Task: estimate the PBE+U result for Al8EuLi3 (Cmmm, no. 65).
Answer: maximum spin magnetic moment on a single atom 6.720 μB

Q: What does PBE+U give for AgGd2Ge3 (Fmmm, no. 69)?
A: The maximum spin magnetic moment on a single atom is 6.940 μB.

Q: What does optB88-vdW give for ordered W0.75Mo0.25Si2 (C2/m, no. 12) (under 8 GPa pressure)?
A: The atomic volume is 13.3 Å3/atom.

Q: What does MS2 give for RuReV2 (Fm-3m, no. 225) (remark: doubtful)?
A: The Fermi velocity averaged over the Fermi surface is 3.126 10⁵ m/s.

Task: estimate the DFT-r2SCAN result for YbSi (Cmcm, no. 63) (uniaxial strain ε = +0.8% along [100]).
Answer: DOS near E_F (about ±0.2 eV) 0.317 states/eV per atom, Fermi velocity averaged over the Fermi surface 3.765 10⁵ m/s, strain energy per atom 0.360 meV per atom and longitudinal stress in uniaxial tension (+) or compression (−) 0.713 GPa

Task: estimate the PET-OMat-S (machine-learned potential) result for Ti2NiFeO6 (R3, no. 146).
Answer: incompressibility 165 GPa

Q: What does DFT-PBE give for GaZnHgP2 (P2/m, no. 10)?
A: The mean distance d_avg of the 5 nearest atoms from the P site is 2.524 angstrom.

Q: What does r2SCAN+rVV10 give for WMoS2Se2 (Cm) (+1.5% biaxial strain in the (100) plane)?
A: The hole effective mass (harmonic mean over directions) is 0.706 m0.

Task: estimate the WC result for Sc2RhLi (Fm-3m, no. 225).
Answer: atomic volume 17.2 Å3/atom

Q: What does CHGNet 0.3.0 (machine-learned potential) give for Sr (P6_3/mmc, no. 194)?
A: The lowest zone-centre optic mode frequency (negative when imaginary) is 30.79 cm⁻¹.

Task: estimate the RPBE result for Al2Ta (P6_222, no. 180).
Answer: DOS near E_F (about ±0.2 eV) 0.691 states/eV per atom

Experiment gives Ga2LiRu (Fm-3m) a volume of 14.03 Å³/atom (diffraction).
Task: estimate the PET-OMAD-S (machine-learned potential) result for Ga2LiRu (Fm-3m, no. 225).
Answer: atomic volume 13.4 Å3/atom